Simulation summary

Task: estimate the PET-OMAD-S (machine-learned potential) result for Al3 In1 P3 Sb1 (Pmm2, #25) (-3% isotropic strain within the (001) plane) (remark: without LO-TO splitting).
Answer: highest optical phonon frequency at Γ 435 cm⁻¹

Task: estimate the optB88-vdW result for MgGeTe2 (R-3m) (remark: without LO-TO splitting).
Answer: highest optical phonon frequency at Γ 215 cm⁻¹

Task: estimate the DFT (PBEsol) result for Al2 In1 N4 Sc1 (R3m, #160) (remark: without LO-TO splitting).
Answer: highest optical phonon frequency at Γ 709 cm⁻¹

Q: What does r2SCAN meta-GGA give for TiO (titanium(II) oxide) (P-62m, #189) (remark: without LO-TO splitting)?
A: The highest optical phonon frequency at Γ is 590 cm⁻¹.

Task: estimate the PET-OMAD-S (machine-learned potential) result for Ag2 Ge1 Hg1 S4 (I-42m, #121) ((001) plane strained biaxially by -3%, remaining dimensions unchanged) (remark: without LO-TO splitting).
Answer: highest optical phonon frequency at Γ 397 cm⁻¹

When YTaO4 (C2/c) is measured, the highest zone-centre phonon is 825 cm⁻¹ (powder, Raman at room temperature).
Q: What does DFT (PBEsol) give for YTaO<sub>4</sub> (yttrium orthotantalate) (I4<sub>1</sub>/amd, #141) (remark: without LO-TO splitting)?
A: The highest optical phonon frequency at Γ is 920 cm⁻¹.

Task: estimate the BEEF-vdW result for AgCl3 (R-3m) (remark: without LO-TO splitting).
Answer: highest optical phonon frequency at Γ 252 cm⁻¹

Task: estimate the r2SCAN meta-GGA result for InCdGaF6 (P312) (+1.2% biaxial strain in the (0001) plane) (remark: without LO-TO splitting).
Answer: highest optical phonon frequency at Γ 501 cm⁻¹

Task: estimate the r2SCAN meta-GGA result for Au3 Pt1 (C2/m, #12) (-2.4% isotropic strain within the (001) plane) (remark: without LO-TO splitting).
Answer: highest optical phonon frequency at Γ 172 cm⁻¹

Q: What does SevenNet-l3i5 (machine-learned potential) give for Lu3 Mg1 Y2 (P4/mmm, #123) (with the lattice vectors of MgLa<sub>3</sub>Y<sub>2</sub>) (remark: without LO-TO splitting)?
A: The highest optical phonon frequency at Γ is 131 cm⁻¹.

Q: What does HSE03 give for Al2 Au1 Pd1 Ta2 (C2/m, #12) (remark: without LO-TO splitting)?
A: The highest optical phonon frequency at Γ is 481 cm⁻¹.

Q: What does DFT (PBEsol) give for Sr2Cu2CdO2Se2 (I4/mmm) (on the lattice of Sr2Cu2ZnO2Se2) (remark: without LO-TO splitting)?
A: The highest optical phonon frequency at Γ is 793 cm⁻¹.

Task: estimate the DFT (PBEsol) result for MgSiF<sub>6</sub> (magnesium fluosilicate) (Fm-3m, #225) (remark: without LO-TO splitting).
Answer: highest optical phonon frequency at Γ 720 cm⁻¹

Task: estimate the PET-OMAD-S (machine-learned potential) result for As1 Au1 (Cmcm, #63) (with the lattice vectors of AuSb) (remark: doubtful: it relaxed to a cell whose proportions differ from the given one's by over 8%; without LO-TO splitting).
Answer: highest optical phonon frequency at Γ 179 cm⁻¹

Q: What does DFT (PBEsol) give for Sc2 Se1 Te1 (R3m, #160) (remark: without LO-TO splitting)?
A: The highest optical phonon frequency at Γ is 261 cm⁻¹.

Q: What does PET-OMat-S (machine-learned potential) give for Ag1 Al1 Mo3 Nb3 (Pmm2, #25) (remark: without LO-TO splitting)?
A: The highest optical phonon frequency at Γ is 320 cm⁻¹.

Q: What does PET-MAD-S 1.6 (machine-learned potential) give for Sr3NF3 (P21/m) (remark: without LO-TO splitting)?
A: The highest optical phonon frequency at Γ is 435 cm⁻¹.

Task: estimate the DFT (PBEsol) result for Zr3PdZn2 (P4mm) (remark: without LO-TO splitting).
Answer: highest optical phonon frequency at Γ 220 cm⁻¹

Q: What does r2SCAN meta-GGA give for NaBO<sub>2</sub> (sodium metaborate) (Cmc2<sub>1</sub>, #36) (remark: without LO-TO splitting)?
A: The highest optical phonon frequency at Γ is 1466 cm⁻¹.

Q: What does optB88-vdW give for N1 P1 Sc2 (P4/mmm, #123) (under an applied pressure of 1.5 GPa) (remark: without LO-TO splitting)?
A: The highest optical phonon frequency at Γ is 452 cm⁻¹.

Q: What does r2SCAN meta-GGA give for WC-type zirconium monosulfide (P-6m2, #187) (-2% isotropic strain within the (10-10) plane) (remark: without LO-TO splitting)?
A: The highest optical phonon frequency at Γ is 340 cm⁻¹.

Task: estimate the r²SCAN+rVV10 result for Ge3 S4 Sn1 (Pm, #6) ((001) plane strained biaxially by +2.4%, remaining dimensions unchanged) (remark: without LO-TO splitting).
Answer: highest optical phonon frequency at Γ 331 cm⁻¹

Q: What does MACE-MPA-0 (machine-learned potential) give for Au1 Cu3 Ni2 (P4/mmm, #123) (remark: without LO-TO splitting)?
A: The highest optical phonon frequency at Γ is 230 cm⁻¹.

Task: estimate the r2SCAN meta-GGA result for ZnAl<sub>2</sub>Se<sub>4</sub> (zinc aluminum selenide) (I-42m, #121) (-2% isotropic strain within the (110) plane) (remark: without LO-TO splitting).
Answer: highest optical phonon frequency at Γ 415 cm⁻¹

Q: What does HSE06 hybrid DFT give for B2 CoFe (Pm-3m) (+2.4% biaxial strain in the (110) plane) (remark: without LO-TO splitting)?
A: The highest optical phonon frequency at Γ is 275 cm⁻¹.

Q: What does MACE-MPA-0 (machine-learned potential) give for Ba<sub>2</sub>AlNbO<sub>6</sub> (barium aluminum niobate) (P4/mmm, #123) (remark: without LO-TO splitting)?
A: The highest optical phonon frequency at Γ is 631 cm⁻¹.

Task: estimate the PET-OMat-S (machine-learned potential) result for Y3AsTe2 (P-3m1) (-0.75% biaxial strain in the (0001) plane) (remark: without LO-TO splitting).
Answer: highest optical phonon frequency at Γ 203 cm⁻¹

Q: What does PET-OMat-S (machine-learned potential) give for In6 P1 Sb5 (C222, #21) (under an applied pressure of 2 GPa) (remark: without LO-TO splitting)?
A: The highest optical phonon frequency at Γ is 287 cm⁻¹.

Task: estimate the SevenNet-0 (machine-learned potential) result for Hg1 Mg4 Se2 Te3 (R3m, #160) (remark: without LO-TO splitting).
Answer: highest optical phonon frequency at Γ 263 cm⁻¹

Q: What does MACE-MPA-0 (machine-learned potential) give for Mg3 Ru1 (P6<sub>3</sub>/mmc, #194) (remark: without LO-TO splitting)?
A: The highest optical phonon frequency at Γ is 352 cm⁻¹.

Task: estimate the WC result for Cu1 Ni1 P1 (F-43m, #216) (remark: without LO-TO splitting).
Answer: highest optical phonon frequency at Γ 350 cm⁻¹

Q: What does DFT (PBEsol) give for Ag1 As1 Ca1 Sr1 (F-43m, #216) (remark: without LO-TO splitting)?
A: The highest optical phonon frequency at Γ is 158 cm⁻¹.